Calculated properties

Crystal  Symmetry  Case  Theory  Remark  Calculated band gap [eV]  experimental value
Bi2Se2Te  -  sheet, two layers, turned 180°, Se over Te  LAK  -  1.3  -
hexagonal Ag₃Au₃InSn  P6̄m2, No. 187  1 + 1 superlattice  LDA  -  0.0  -
Sc2InN3  P3m1  -  AM05  -  1.7  -
orthorhombic Ti₂TaVMo₂  Imm2, No. 44  1 + 1 superlattice  WC  -  0.0  -
orthorhombic Mg₂Zn₂SSe₂Te  Fmm2, No. 42  1 + 1 superlattice  HSE06@PBE  -  2.5  -
TiSe2  -  sheet, two layers, parallel, Se over Ti  PBE+D3(BJ)  -  0.0  -
hexagonal Fe₂SbTe  P6̄m2, No. 187  -  LDA  -  0.0  -
monoclinic NbPbSi₂C₂Sn₂  Pm, No. 6  1 + 1 superlattice  PBEsol+SOC  -  0.0  -
monoclinic Mg₂CdZnSe₄  C2/m, No. 12  -  revPBE  -  0.6  -
trigonal ZrTiS₄  P3̄m1, No. 164  -  PBE+D3(BJ)  doubtful: the gap is so narrow that the bands may be crossed or inverted  0.1  -
MoTe₂  -  ultrathin sheet, two layers, turned 180°, Te over a hollow  PBEsol  -  1.1  -
rhombohedral Nb₂NO  R3̄m, No. 166  -  PBEsol  -  0.0  -
B1 SrSe  -  -  GW (G₀W₀@PBE)  -  3.6  band gap 3.81 eV (NaCl type, single crystal, 2 K, indirect, X conduction band to Γ valence band)
FeCo2  P-6m2  -  LDA  -  0.0  -
MoS₂  -  ultrathin sheet, two layers, turned 180°, S over S  HSE06  -  2.1  -
orthorhombic TiWO₄  Cmmm, No. 65  1 + 1 superlattice  HSE06  -  0.0  -
ZrTiBr₂  -  ultrathin sheet, two layers, turned 180°, Br over Ti  r²SCAN  -  0.0  -
orthorhombic MoWGe₂Si₂  Cmmm, No. 65  1 + 1 superlattice  PBE  -  0.0  -
hexagonal MoN  P6₃/mmc, No. 194  -  PBE  -  0.0  MoN (phase not stated): band gap 0 eV (a metal, no gap)
In2GaAs3  I-4m2  -  PBE  -  0.0  -
orthorhombic ZrSnSe₄  Cmmm, No. 65  -  PBE  -  0.0  -
rhombohedral perovskite AlLaO₃  -  -  GW (G₀W₀@PBE)  -  5.8  band gap 5.6 eV (single crystal, optical measurement)
Zn₂PBr  -  ultrathin sheet  HSE06  -  1.3  -
tetragonal NiWNb₂Mo₄  P4/mmm, No. 123  1 + 1 superlattice  RPBE  -  0.0  -
monoclinic Fe₂TeSeS₂  Pm, No. 6  1 + 1 superlattice  GW (G₀W₀@PBEsol)  -  0.5  -
Sn2Si3Ge3  Pm  1 + 1 superlattice  rVV10  -  0.0  -
BiSbSTe₂  -  ultrathin sheet, two layers, parallel, Te over Te  r2SCAN+D3(BJ)  -  0.7  -
tetragonal Y₃Si₂F  P4̄m2, No. 115  -  PBE  -  0.0  -
cubic CsGeBr₃  -  -  LDA  -  0.5  -
GeSSe  -  ultrathin sheet, two layers, turned 180°, S over Se  PBEsol+D3  -  0.0  -
trigonal IrPt  P3̄m1, No. 164  4 + 4 superlattice  WC  -  0.0  -
SrMgZnN2  P2/c  2 + 2 superlattice  HSE06@PBE  -  2.2  -